First-principles data

formula & symmetry & system & theory & remark & result & experimental value \\
\hline
ZnSnAsP & I2$_1$2$_1$2$_1$ & - & PET-MAD-S 1.6+D3(BJ) (machine-learned potential) & - & volume 23.5 Å³/atom & - \\
CS$_2$ & P4$_2$/mnm & +1.5% biaxial strain in the (001) plane & HSE06+D3 & without LO-TO splitting & highest zone-center phonon 1554 cm-1 & unstrained CS2 (Cmce): highest zone-centre phonon = 1530 cm⁻¹ (ATR infrared) \\
NbPt$_6$Zn & P4/mmm & - & PET-OMat-S (machine-learned potential) & - & volume 15.6 Å³/atom & - \\
Ti$_3$NbMn$_4$ & C2/m & - & HSE06 & - & density of states within about 0.4 eV of the Fermi level 0.900 states/eV per atom & - \\
MoFe3Te4 & P-43m & - & PBEsol & - & density 6.855 g/cm³; mean distance to the nearest neighbour 2.551 Å; lattice constant a 5.723 Å; mean distance from the Fe site to its 4 nearest neighbours 2.538 Å & - \\
La$_3$Ni$_2$N$_6$ & I4/mmm & - & HSEsol & not the ground state; doubtful & volume 13.6 Å³/atom & - \\
SrCaOsH$_6$ & F$\bar{4}$3m & - & SCAN & - & volume 11.3 Å³/atom & - \\
GeSe & P6$_3$/mmc & +2.4% biaxial strain in the (10-10) plane & MACE-MPA-0 (machine-learned potential) & - & energy relative to the unstrained cell 8.859 meV/atom; mean in-plane stress, positive in tension 2.472 GPa & - \\
Mg$_2$Hg$_2$Zn$_3$S$_7$ & Cm & - & r²SCAN & - & formation energy -0.94 eV/atom & - \\
ordered SnTe$_{0.5}$Se$_{0.5}$ & P$\bar{6}$m2 & - & r²SCAN & - & density 6.079 g/cm³; mean distance to the nearest neighbour 3.094 Å; lattice constant a 4.276 Å; lattice constant c 7.658 Å; mean distance from the Sn site to its 6 nearest neighbours 3.125 Å & - \\
Ti$_3$Se$_4$ & C2/m & +0.75% uniaxial strain along [001] & PBEsol & - & density of states within about 0.2 eV of the Fermi level 0.827 states/eV per atom; largest spin moment on one atom 0.000 μB; energy relative to the unstrained cell 0.176 meV/atom; uniaxial stress, positive in tension 0.543 GPa & - \\
C8H20Cu2I2N4S4 & P-1 & - & r²SCAN+D3(BJ) & - & volume 12.1 Å³/atom & volume = 12.75 Å³/atom (296 K, diffraction) \\
cubic KNbO$_3$ & - & +1% uniaxial strain along [001] & rMGGAC & - & theoretical band gap 2.05 eV & - \\
La$_3$CuHfS$_7$ & P6$_3$ & - & PBEsol & - & electron effective mass 1.15 m_e & - \\
TaNbVWTe$_8$ & Cm & +3% biaxial strain in the (100) plane & LDA & - & density of states within about 0.4 eV of the Fermi level 0.629 states/eV per atom; spin polarisation near the Fermi level -7.40 %; largest spin moment on one atom 1.219 μB & - \\
zinc-blende GaN & F-43m & -2.4% uniaxial strain along [110], other dimensions held & PBEsol & - & mean distance to the nearest neighbour 1.927 Å; shortest distance from N to its first shell of neighbours 1.927 Å; longest distance from N to its first shell of neighbours 1.937 Å & - \\